Computed values

Formula; Symmetry; Case; Method; Remark; Result; experimental value
C18H8N4O2; C2/m; at 4 GPa; rVV10; doubtful; effective mass of electrons 1.56 mₑ; -
CePtSi; P63/mmc; -; SCAN0; -; calculated band gap Eg 0.77 eV; CePtSi (I41md): band gap = 0 eV (a metal, no gap)
cesium potassium uranium bromide CsKUBr6; F-43m; (111)-plane biaxial strain: +1.5%; PBEsol; doubtful; "electronic density of states near the Fermi level (within about 0.2 eV) 1.111 states/eV per atom; degree of spin polarisation around EF 100 %"; -
Cl1 Co1 F1; P21/m; 90° spiral spin structure; LDA+U; doubtful: the run may have ended in a false, metastable or unconverged electronic or spin state; "maximum spin magnetic moment on a single atom 2.487 μB; total energy relative to the calculation initialised with parallel magnetic moments 96.44 meV per Co atom"; -
Nb3W5 intermetallic; Im-3m; -; MS-PBEl; -; calculated band gap Eg 0.00 eV; -
copper indium bromide CuInBr4; C2/m; (100)-plane biaxial strain: -1.2%; rev-vdW-DF2; -; "E(ε) − E(0) 1.761 meV per atom; average in-plane normal stress (+ tensile, − compressive) -0.823 GPa"; -
CdO (cadmium oxide); Fm-3m; +1.5% axial strain in the [001] direction; r2SCAN; -; mean atomic volume 13.3 Å^3/atom; unstrained CdO (Fm-3m): volume = 12.94 Å³/atom (diffraction)
SbGaS2Se; Cmc21; -; r²SCAN+D3(BJ); -; "hole effective mass (harmonic mean over directions) 0.775 mₑ; median energy of optical excitations 4.452 eV"; -